Computed values

When Pb4MnSe2Te3 (I4mm, #107) (-2.4% biaxial strain in the (001) plane) is calculated with r2SCAN (remark: not the ground state), the maximum local spin moment is 4.586 μB, the elastic strain energy is 14.32 meV/atom and the direction-averaged in-plane stress σ_ip (positive for tension) is -3.237 GPa.
We ran PET-OMAD-S (machine-learned potential) on cadmium mercury telluride (CdHg3Te4) (I-42m, #121) (-1% biaxial strain in the (100) plane) and found that its elastic strain energy is 0.475 meV/atom and its direction-averaged in-plane stress σ_ip (positive for tension) is -0.254 GPa.
We ran EAM (force field) on Ni7Al (I4/mmm) and found that its min. optical phonon freq. at Γ (imag. as negative) is 142.2 cm^-1.
We ran LDA on ScTiCoIn (P4mm) and found that its E_f is -0.39 eV per atom.
When SnSiO4 (Cc, #9) is calculated with PET-MAD-S 1.6 (machine-learned potential), the V/N is 17.1 Å3/atom.
When Zn3HgSSe3 (Pm) is calculated with r2SCAN, the strong-absorption onset (α = 10 μm⁻¹) is 2.632 eV, the 589 nm reflectivity is 23.25 %, the optical constant n at 589 nm is 2.841, the 589 nm extinction coefficient is 0.234, the optical constant n at 193 nm is 2.339 and the 193 nm extinction coefficient is 1.759.
We ran r2SCAN on MgPtPd2 intermetallic (P4/mmm, #123) and found that its bulk modulus K is 162 GPa.
We ran HSE06 on Al3BAs3Sb (Amm2, #38) and found that its calculated band gap is 1.44 eV.
We ran r2SCAN+D3(BJ) on C4H10 (P21/c) and found that its V/N is 7.5 Å3/atom.
When V4TiSSe9 (P3m1, #156) is calculated with LDA, the net magnetization is 0.16 μB per atom.
When lanthanum oxide (La2O3) (Pnma, #62) (-1% biaxial strain in the (100) plane) is calculated with HSE06, the calculated band gap is 3.79 eV. In the lab, unstrained La2O3 (P-3m1) shows a band gap of 5.4 eV (single crystal, optical absorption edge).
We ran GW (G0W0@PBEsol) on B2 PdCu (Pm-3m, #221) and found that its near-Fermi-level density of states (DOS, window half-width ≈ 0.2 eV) is 1.126 states/eV per atom and its mean Fermi velocity ⟨v_F⟩ is 2.755 10⁵ m/s.
When Co2GaGe (Fm-3m) is calculated with PBEsol+DMFT, the max. long-lived d moment (PM state) is 0.351 μB, the largest instantaneous d-shell magnetic moment is 1.375 μB and the m*/m_band is 1.655.
We ran MACE-MPA-0 (machine-learned potential) on cobalt nickel arsenide (CoNiAs) (F-43m, #216) and found that its G_VRH is 54.59 GPa, its Young's modulus E in the Hill approximation is 148.8 GPa, its energy relative to the P-62m phase is -17.19 meV/atom, its Voigt-Reuss-Hill Poisson ratio ν_VRH is 0.363, its longitudinal sound velocity v_l (polycrystalline) is 5.624 km/s and its isotropic aggregate V_S is 2.610 km/s.
When Ba2MgS2Br2 (I4/mmm, #139) is calculated with PBEsol, the V/N is 28.5 Å3/atom.
When Mg3Sc2Co2 intermetallic (C2/m, #12) (-2.4% uniaxial strain along [001]) is calculated with OFR2, the near-Fermi-level density of states (DOS, window half-width ≈ 0.2 eV) is 0.624 states/eV per atom.